{"formula": "Li₂CaI₄", "sg": "#12", "xc": "PET-OMat-S (machine-learned potential)", "V/N [A^3/atom]": 37.9}
{"formula": "PtAl₄Si", "sg": "#123", "xc": "PBEsol", "V/N [A^3/atom]": 17.3}
{"formula": "V4PtZn", "sg": "P4/mmm", "xc": "PBEsol", "V/N [A^3/atom]": 13.5}
{"formula": "PtTiNb₂S₈", "sg": "#156", "case": "+2.4% biaxial strain parallel to (0001)", "xc": "r2SCAN+D3(BJ)-ATM", "V/N [A^3/atom]": 20.1}
{"formula": "ordered Cd₀.₅Hg₀.₅Se₀.₅Te₀.₅", "sg": "#24", "xc": "r2SCAN", "V/N [A^3/atom]": 32.2}
{"formula": "CuAg2Al", "sg": "I4/mmm", "xc": "optB88-vdW", "V/N [A^3/atom]": 16.0}
{"formula": "ordered Sr₀.₅Ca₀.₅Se₂", "sg": "#5", "xc": "PBEsol", "V/N [A^3/atom]": 26.4}
{"formula": "Ge₇C", "sg": "#6", "xc": "GFN1-xTB (tight binding)", "V/N [A^3/atom]": 21.3}
{"formula": "Ta₃W₂Mo", "sg": "#10", "xc": "PET-OMat-S (machine-learned potential)", "V/N [A^3/atom]": 17.0}
{"formula": "ordered ReS₁.₅Te₀.₅", "sg": "#6", "xc": "rev-vdW-DF2", "V/N [A^3/atom]": 20.1}
{"formula": "Nb₅Ru", "sg": "#65", "xc": "PET-OMat-S (machine-learned potential)", "V/N [A^3/atom]": 17.5}
{"formula": "zinc-blende BP", "sg": "F-43m", "case": "+1% uniaxial strain along [110]", "xc": "optPBE-vdW", "V/N [A^3/atom]": 12.0, "expt.": "unstrained BP (F-43m): volume = 11.68 Å³/atom (diffraction)"}
{"formula": "ZrGeSb", "sg": "#129", "case": "ε_[001] = +2%, uniaxial", "xc": "r2SCAN+SOC", "V/N [A^3/atom]": 21.4}
{"formula": "SrAl4S7", "sg": "C2/c", "xc": "r2SCAN", "V/N [A^3/atom]": 24.4}
{"formula": "NiAu₂AgIn", "sg": "#156", "xc": "r2SCAN+rVV10", "V/N [A^3/atom]": 18.0}
{"formula": "ordered Sc₃Si₀.₅Ge₀.₅C", "sg": "#225", "xc": "r2SCAN", "V/N [A^3/atom]": 17.3}
{"formula": "2H-SiC", "xc": "r2SCAN-L", "V/N [A^3/atom]": 10.3, "expt.": "volume = 10.34 Å³/atom (diffraction)"}
{"formula": "LaZnGa₃", "sg": "#119", "xc": "r2SCAN", "V/N [A^3/atom]": 19.8}
{"formula": "BaCl₄", "sg": "#2", "xc": "PBEsol", "V/N [A^3/atom]": 27.7}
{"formula": "ordered Al₀.₇₅Ga₀.₂₅P₀.₅Sb₀.₅", "sg": "#5", "xc": "HSE06", "V/N [A^3/atom]": 24.4}
{"formula": "HfIrGe", "sg": "#187", "xc": "vdW-DF-cx", "V/N [A^3/atom]": 16.3}
{"formula": "Cr₆AlGe", "sg": "#200", "xc": "PBEsol", "V/N [A^3/atom]": 11.7}
{"formula": "B4N2PAs", "sg": "P3m1", "xc": "HSE06", "V/N [A^3/atom]": 9.1}
{"formula": "Cd₂InBiO₆", "sg": "#146", "xc": "MACE-MPA-0 (machine-learned potential)", "V/N [A^3/atom]": 13.9}